Pb1 Si1 Sn2 [R3m] by r2SCAN meta-GGA -> formation energy 0.20 eV/atom
PtCu4 [I4/m] by HSE06 hybrid DFT (remark: without LO-TO splitting) -> highest-frequency Γ mode without LO–TO splitting 210 cm^-1
InSe3 [P1] by rVV10 -> G_VRH 9.31 GPa, polycrystalline Young's modulus (Hill) 24.53 GPa, VRH Poisson's ratio 0.318
hexagonal CdTe by SevenNet-l3i5 (machine-learned potential) (remark: without LO-TO splitting) -> highest-frequency Γ mode without LO–TO splitting 133 cm^-1 [experimental value: CdTe (F-43m): highest zone-centre phonon = 141 cm⁻¹ (Raman scattering)]
Cu1 Ge1 Sb1 Te1 [R3m] by SevenNet-0 (machine-learned potential) -> G_VRH 8.56 GPa, polycrystalline Young's modulus (Hill) 24.23 GPa, second-order elastic constant C11 65.92 GPa, second-order elastic constant C12 46.22 GPa, second-order elastic constant C13 37.40 GPa, second-order elastic constant C33 56.88 GPa
Al1 Cu6 Mg1 [Fm-3m] by r2SCAN+D3(BJ)-ATM+SOC -> mean density of states in a window of roughly ±0.2 eV centred on EF 0.287 states/eV per atom
Hf3 S8 Sn1 [P2] by SOGGA11 -> volume 22.6 Å3/atom
Hg2 Mg4 S1 Te5 [P1] by DFT (PBEsol) -> volume 31.8 Å3/atom
SC16 GaAs [Pa-3], +0.75% biaxial strain in the (111) plane by HISS -> volume 20.9 Å3/atom [experimental value: unstrained GaAs (F-43m): volume = 22.59 Å³/atom (diffraction)]
Cs2 Mg1 Pb1 Te4 [I-42m] by HSE06 hybrid DFT -> volume 41.0 Å3/atom
LiCuH [P4/mmm] by r2SCAN meta-GGA -> ρ0λ within the basal plane 8.368 10⁻¹⁶ Ω m², ρλ along the c-axis 11.45 10⁻¹⁶ Ω m²
LN-type ZnTiO3, under uniaxial strain of -0.8% in the [1-100] direction by r2SCAN meta-GGA -> static relative permittivity 32.9 [experimental value: unstrained ZnTiO3 (R-3): static permittivity = 19 (microwave dielectric resonator)]